beryllium iodide BeI2 (Ibam) by HSE06+D3 -> computed direct band gap 4.76 eV, theoretical density 4.55 g cm⁻³, energy above the convex hull of competing phases 16 meV per atom [experiment: density = 4.325 g/cm³ (orthorhombic, 298 K)]
yttrium gallium sulfide Y3GaS6 (R3) by phonons at Γ and the response to a field (r²SCAN) -> zero-frequency dielectric constant ε(0) given to AMSET 20.6, polar phonon effective energy ħω_eff 37 meV
Gd2Si2O7 (Pnma) by r²SCAN (remark: the magnetic order is undecided) -> magnetic moment 0.00 μB/atom
cesium sodium titanium oxide CsNaTiO3 (Cmcm) by Boltzmann transport at a constant relaxation time (r²SCAN's bands fitted to HSE06's, with spin-orbit coupling) -> power factor S²σ at optimal electron doping at 600 K for a relaxation time of 10 fs 16.7 μW/(cm K²), n-type PF_max (best axis, 600 K, τ = 10 fs) 46.3 μW/(cm K²), p-type PF_max (600 K, τ = 10 fs) 37.2 μW/(cm K²), peak thermoelectric power factor (PF) for holes along the most favourable axis at 600 K with a constant relaxation time of 10 fs 91.3 μW/(cm K²), electron conductivity effective mass at n = 10²¹ cm⁻³ and 600 K 2.59 m₀, S (n-type, 10²¹ cm⁻³, 600 K, constant τ) -120.3 μV K⁻¹
alpha-NaFeO2-type SrHfN2 (R-3m) by r²SCAN -> magnetic moment 0.00 μB/atom
Cd4BeS5 (I-4) by r²SCAN -> volume 22.6 A^3/atom
rubidium barium osmium oxide Rb2BaOsO6 (C2/m) by r²SCAN with the gap of HSE06, with independent particles -> imaginary part of the film's refractive index at 193 nm 0.00, refractive index n of the film at 193 nm 1.56
barium silver telluride BaAg2Te2 (Pnma), (210)-oriented surface by r²SCAN -> E_surf 0.41 J/m²
yttrium nickel silicide Y2Ni3Si5 (Ibam) by phonons alone in r²SCAN, at 300 K -> r2SCAN electron mean free path at 300 K 11.1 nm
fcc Ni, spin polarisation off by r²SCAN -> volume 10.4 A^3/atom [experiment: Ni (Fm-3m): volume = 10.94 Å³/atom (293 K, diffraction)]
magnesium indium telluride Mg2In2Te5 (C2) by r²SCAN+rVV10 -> incompressibility 27 GPa
S (C2/c) by HSE06+D3 -> computed direct band gap 2.87 eV, theoretical density 2.23 g cm⁻³, energy above the convex hull of competing phases 28 meV per atom [experiment: S (octahedral (orthorhombic), Fddd): density = 2.07 g/cm³ (273 K)]
Ga4SnSb2Se(110) surface (I-42m) by r²SCAN+rVV10 -> E_surf 0.65 J/m²
bismuth gallium oxide Bi3GaO6 (Cmc21) by r²SCANh -> computed direct band gap 3.97 eV, computed fundamental gap including spin–orbit effects 3.08 eV, theoretical density 8.52 g cm⁻³, energy above the convex hull of competing phases 69 meV per atom
AgMg2GaSe4 (I-42m) by r²SCAN -> ΔH_f -1.00 eV per atom
CaCu2O4 (I41/a), (211) surface by r²SCAN -> E_surf 1.39 J/m²